First-principles data

rev-vdW-DF2 gives Au$_2$CaP in Cm, monoclinic a theoretical E$_{gap}$ of 0.0 eV.
r²SCAN gives Cd3Zn2SeSTe3 in Cm an enthalpy of formation of -0.6 eV/atom.
SevenNet-0 (machine-learned potential) predicts that Sr2SnO4 in Cmce has an enthalpy of formation of -2.4 eV/atom.
PET-MAD-S 1.6 (machine-learned potential) gives Ba4Mg2Sb3As in Cm (remark: without LO-TO splitting) a maximum zone-center phonon frequency (no LO-TO splitting) of 237 cm^-1.
rVV10 predicts that B$_2$S$_2$O$_9$ in C2, monoclinic (remark: without LO-TO splitting) has a maximum zone-center phonon frequency (no LO-TO splitting) of 1362 cm^-1.
HSE06 gives Co2RhAl3 in Cmmm (remark: without LO-TO splitting) a maximum zone-center phonon frequency (no LO-TO splitting) of 399 cm^-1.
PET-MAD-S 1.6 (machine-learned potential) gives Cd$_5$STe$_4$ in R3m, rhombohedral an atomic volume of 33 Å3/atom.
HSE06 gives Cs2K2OAt2 in I4/mmm a largest normal-mode wavenumber at the simulation cell's Brillouin-zone center of 266.4 cm^-1.
r²SCAN predicts that Ti$_5$NbC$_3$N$_3$ in P4mm, tetragonal has an intrinsic resistivity at 300 K of 25 uOhm cm.
HSE06 gives InNb$_3$ in Cmmm, orthorhombic (remark: doubtful) a mean Fermi velocity ⟨v$_F$⟩ of 4.971 10⁵ m/s.
AM05 gives MoCu3 in P63/mmc (on the lattice of MoIr3) (remark: doubtful: the average over energy may be far from the value at the Fermi level itself, and can even change the other way) an average DOS within approximately ±0.2 eV of the Fermi level of 0.962 states/eV per atom.
PET-OMAD-S (machine-learned potential) gives MgWSe4 in P2/c a softest optical mode frequency at q = 0 (negative if unstable) of 34.09 cm^-1.
TPSS predicts that CdMgS$_2$ in P$\bar{4}$m2, tetragonal (-2.4% biaxial strain parallel to (001)) has a total energy per atom referenced to zero strain of 4.381 meV atom⁻¹ and an avg. in-plane stress (+ = tension) of -1.218 GPa.
HSEsol predicts that α-NaS has a theoretical E$_{gap}$ of 1.9 eV.
PBEsol gives Ga$_2$Ti$_6$C in P4/mmm, tetragonal a bulk modulus of 142 GPa.
GFN1-xTB (tight binding) predicts that GeSi$_3$ in P$\bar{6}$m2, hexagonal (-3% biaxial strain parallel to (0001)) has an atomic volume of 22 Å3/atom.
HSE06 predicts that Mo2TiSi3 in Amm2 (-0.75% uniaxial strain along [010]) has an average DOS within approximately ±0.2 eV of the Fermi level of 0.084 states/eV per atom, a total energy per atom referenced to zero strain of 0.838 meV atom⁻¹ and a tension-positive uniaxial stress of -2.563 GPa.
Stillinger-Weber (force field) gives zinc blende HgTe (-1.5% biaxial strain parallel to (001)) a softest optical mode frequency at q = 0 (negative if unstable) of 171.7 cm^-1.
PBEsol predicts that HgZn3Te4 in Pmm2 has an enthalpy of formation of -0.3 eV/atom.
PBEsol predicts that AlN in P4$_2$/mnm, tetragonal (under uniaxial strain of -3% in the [110] direction) has an atomic volume of 11 Å3/atom. Measurements on unstrained AlN (P63mc) find a volume of 10.43 Å³/atom (diffraction).
PET-OMAD-S (machine-learned potential) gives lonsdaleite Si (+1% biaxial strain parallel to (11$\bar{2}$0)) (remark: without LO-TO splitting) a maximum zone-center phonon frequency (no LO-TO splitting) of 494 cm^-1. When unstrained Si (4-layer polytype, P63/mmc) is measured, the highest zone-centre phonon is 516 cm⁻¹ (powder, Raman at room temperature).
rMS-RPBEl predicts that Pd3Zn in P-6m2 has a theoretical E$_{gap}$ of 0.0 eV.
mTASK gives Nb$_3$Ta$_3$Li$_2$O$_{16}$ in C2, monoclinic an electron effective mass m* of 1.65 m_e.
HSE06 gives Sn$_3$Ag$_2$Ba in P6/mmm, hexagonal (remark: doubtful) an average DOS within approximately ±0.2 eV of the Fermi level of 0.301 states/eV per atom.